Experimentally, GeTe (R3m) has a band gap of 0.6 eV (distorted rock salt).
Q: What does hybrid DFT (HSE06) give for α-GeTe (space group R3m)?
A: The calculated band gap is 0.58 eV.

Q: What does DFT-PBEsol give for HfMoO5 (space group Pmn21) (P = 6 GPa)?
A: The lattice constant a is 3.781 Å, the lattice constant b is 3.870 Å, the lattice constant c is 12.99 Å, the density is 6.192 g/cm³, the mean distance to the nearest neighbour is 1.866 Å and the shortest distance from O to its first shell of neighbours is 1.729 Å.

Task: estimate the GFN1-xTB (tight binding) result for AlB3P4 (space group Imm2).
Answer: volume 19.2 Å³ per atom

Q: What does DFT (r2SCAN) give for Zn7S6Se (space group Imm2)?
A: The hole mass (harmonic mean over directions) is 0.456 m_e.

Q: What does DFT (LDA) give for NbZrC2 (space group R-3m) (cell parameters taken from HfZrC2)?
A: The density of states within about 0.2 eV of the Fermi level is 0.343 states/eV per atom and the mean Fermi velocity is 5.943 10⁵ m/s.

Q: What does DFT-PBE give for half-Heusler TiNiSn (space group F-43m) ((001) in-plane biaxial strain of +2.25%, no out-of-plane cell relaxation)?
A: The mean distance to the nearest neighbour is 2.615 Å, the shortest distance from Ni to its first shell of neighbours is 2.615 Å and the longest distance from Ni to its first shell of neighbours is 2.615 Å.

Task: estimate the RPBE result for MgGeN2 (space group P3m1).
Answer: lowest optical phonon at the zone centre (negative if imaginary) 156.4 cm⁻¹

Measurements on Cs2NaInF6 (Fm-3m) find a = 8.905 Å (diffraction) and a density of 4.87 g/cm³ (K2NaCrF6 type, X-ray density).
Q: What does DFT-PBEsol give for elpasolite Cs2NaInF6?
A: The lattice constant a is 8.869 Å, the density is 4.927 g/cm³ and the mean distance to the nearest neighbour is 2.324 Å.

Q: What does DFT-PBEsol give for cubic SrTiO3 (space group Pm-3m) (-3% biaxial strain in the (111) plane, other dimensions held)?
A: The energy relative to the unstrained cell is 32.92 meV/atom and the mean in-plane stress, positive in tension is -15.47 GPa.

Task: estimate the DFT (r2SCAN) result for SnPbSi4Ge6 (space group Pm).
Answer: volume 23.9 Å³ per atom

Q: What does AM05 give for Sc3In2AlN6 (space group P3m1)?
A: The electron effective mass is 0.26 electron masses.

Task: estimate the r2SCAN+D3(BJ) result for Sn3TiS4Se4 (space group P-3m1).
Answer: volume 23.7 Å³ per atom

Task: estimate the RPBE result for Ca3CTe (space group Pm-3m) (-0.75% strain applied along the [001] axis).
Answer: calculated band gap 0.00 eV

Experimentally, MgTe (phase not stated) has a density of 3.86 g/cm³.
Task: estimate the DFT-PBEsol result for MgTe (space group P63mc).
Answer: density 3.775 g/cm³, mean distance to the nearest neighbour 2.789 Å, lattice constant a 4.559 Å, lattice constant c 14.85 Å and mean distance from the Mg site to its 4 nearest neighbours 2.789 Å

Q: What does BLYP give for a sheet of ZrSnS2Se2?
A: The work function is 5.77 eV.

Q: What does PET-OMat-S (machine-learned potential) give for Cu5NiSn2 (space group Amm2)?
A: The bulk modulus is 114 GPa.